## WGeSi (I4mm)
LDA results
calculated electronic band gap: 0.00 eV

## α-alane (AlH3), under an applied pressure of 1.5 GPa
WC results
calculated electronic band gap: 2.39 eV
experiment: AlH3 (R-3c) at ambient pressure: optical gap = 3.72 eV (powder, UV-vis diffuse reflectance absorption edge)

## ScGaAl2O6 (scandium gallium aluminum oxide) (P-3m1, no. 164)
HSE results
calculated electronic band gap: 4.88 eV

## MgS (P63mc), -2% biaxial strain in the (0001) plane
LDA results
calculated electronic band gap: 3.42 eV

## GeSi9 (Cm, no. 8)
HSE06@PBE results
calculated electronic band gap: 1.14 eV

## CdS (cadmium sulfide) (P6_3mc, no. 186)
GGA-PBEsol results
calculated electronic band gap: 1.01 eV
experiment: CdS (sphalerite, F-43m): band gap = 2.4 eV

## InVO4 (indium vanadium oxide) (I4_1/a, no. 88), uniaxial strain ε = +0.75% along [110]
GGA-PBEsol results
calculated electronic band gap: 1.59 eV

## In2ScAlN4 (indium scandium aluminum nitride) (Pm, no. 6), +2% isotropic strain within the (100) plane
GGA-PBEsol results
calculated electronic band gap: 0.97 eV

## α-PbO2-type SnO2 (Pbcn)
HSE06@PBE results
calculated electronic band gap: 3.00 eV
experiment: SnO2 (Pbcn): band gap = 3.74 eV (film, optical transmission)

## cubic BaTiO3 (Pm-3m)
WC results
calculated electronic band gap: 1.78 eV
experiment: band gap = 3.41 eV (thermal gap from high-temperature equilibrium conductivity (above 600 C), conductivity minimum vs PO2)

## Si3C (P-4m2, no. 115), +2.4% isotropic strain within the (001) plane
LDA results
calculated electronic band gap: 0.00 eV

## cubic HfO2 (Fm-3m, no. 225)
GW (G0W0 from PBE) results
calculated electronic band gap: 5.35 eV
experiment: HfO2 (phase not stated): band gap = 5.9 eV

## modified-fluorite RuO2
HSE03 results
calculated electronic band gap: 0.00 eV
experiment: RuO2 (phase not stated): band gap = 0 eV (metallic, no gap)

## intermetallic Fe3Ni2 (Immm, no. 71)
PW91 results
calculated electronic band gap: 0.00 eV

## Bi3AsSeTe5 (Cm)
mBJ results
calculated electronic band gap: 0.81 eV

## Al3P2Sb (P3m1, no. 156), in the unit cell of Ga3P2Sb
HSE results
calculated electronic band gap: 0.89 eV